r2SCAN + SOC gives scheelite hafnium germanate a valence spin splitting of 0.00 meV, a valence spin splitting coefficient α of 0.00 eV Å, a conduction spin splitting of 0.00 meV and a conduction spin splitting coefficient α of 0.00 eV Å. r²SCAN gives SrMgAg₂Al₂ [P3̄m1] a permittivity at 633 nm (ε1) of -5.4 and a permittivity at 633 nm (ε2) of 19. r²SCAN predicts that ScMg₂Pd₃ [Cmmm] has a volume of 16.5 Å³ per atom. r²SCAN predicts that Ag₂PdF₄ [I4/mmm] has a nearest neighbours (Pd–F) of 1.97 Å and a nearest neighbours (Ag–F) of 2.58 Å. HSE06 gives Na₃Er₃TeS₈ [R3̄m] (remark: 4f levels left out) a calculated least direct gap of 2.66 eV, a calculated band gap with spin-orbit coupling of 2.37 eV and a calculated least direct gap with spin-orbit coupling of 2.60 eV. r2SCAN+rVV10 gives half-Heusler CePdBi a shear modulus of 36.8 GPa, a Young's modulus of 95.8 GPa, a Poisson ratio of 0.30, a density of 9.51 g/cm³, a hydrostatic bulk modulus of 80.8 GPa and a universal anisotropy index of 0.12. HSE06 gives Na₂AcAlH₈ [P2/m] a calculated least direct gap of 2.40 eV, a calculated band gap with spin-orbit coupling of 2.40 eV and a calculated least direct gap with spin-orbit coupling of 2.40 eV. r²SCAN predicts that Hf₄Ru₃Rh [I4/mmm] has a resistivity times mean free path along worst axis of 20.9 ×10⁻¹⁶ Ω m². r²SCAN gives Ca₂PtZn₅ [Cmcm] a states at the Fermi level of 0.43 per eV per atom. r²SCAN gives NiPdPtCu [P4mm] an interband ε2 (3 eV) of 12 and an interband ε2 (5 eV) of 5.2. r2SCAN+rVV10 gives Fr₂AsBr₅ [I4mm] a hole mass (in the ab plane) of 1.5 m_e. r2SCAN+rVV10 gives FrBaTaS₄ [P2₁/m] a hole mass (along b) of 0.66 m_e, a hole mass (at 2° from a) of 3.2 m_e and a hole mass (at 2° from the normal to the ab plane) of 26 m_e. r²SCAN predicts that Co₃Ga₂Al [P4/mmm] (remark: metallic, and in good metals electrons carry most of the heat) has a bulk over shear modulus of 1.82, a longitudinal sound speed of 6.25 km/s, a transverse sound speed of 3.52 km/s, a mean sound speed of 3.92 km/s, a Debye temperature of 516 K and a minimum lattice thermal conductivity of 1.4 W/(m K). r²SCAN predicts that Fe4Al13 [C2/m] has an elastic constant (C44) of 90.6 GPa, an elastic constant (C55) of 71.6 GPa, an elastic constant (C66) of 77.2 GPa, an elastic constant (C15) of 5.4 GPa, an elastic constant (C25) of -19.4 GPa and an elastic constant (C35) of 22.4 GPa. r²SCAN predicts that strontium orthostannate [P4₂/ncm] has a gap slope with pressure of 70.9 meV/GPa, a calculated gap slope with log volume of -8.65 eV, a calculated least direct gap slope with log volume of -8.65 eV and a hydrostatic bulk modulus of 122 GPa. Experiment gives Sr2SnO4 (I4/mmm) a bulk modulus of 122 GPa (powder, synchrotron XRD in a diamond anvil cell). r²SCAN gives Co₅GaB₂ [Immm] a volume of 9.9 Å³ per atom.